Calculated properties

MACE-MPA-0 (machine-learned potential) gives Mo₈Nb (I4/mmm, tetragonal) (remark: without LO-TO splitting) a highest zone-center phonon frequency of 253 cm⁻¹.
MEAM (force field) predicts that Fe₅Mn₂Ni (Imm2, orthorhombic) (remark: without LO-TO splitting) has a highest zone-center phonon frequency of 262 cm⁻¹.
PBEsol predicts that AsIn (Fm3̄m, cubic) (on the lattice of InSb) (remark: without LO-TO splitting) has a highest zone-center phonon frequency of 40 cm⁻¹. In experiments on unstrained AsIn (zinc blende, F-43m), the highest zone-centre phonon is 218.7 cm⁻¹ (300 K, micro-Raman backscattering).
PET-OMat-S (machine-learned potential) predicts that CSi₆Ta₁₀ (P3̄1m, trigonal) (remark: without LO-TO splitting) has a highest zone-center phonon frequency of 568 cm⁻¹.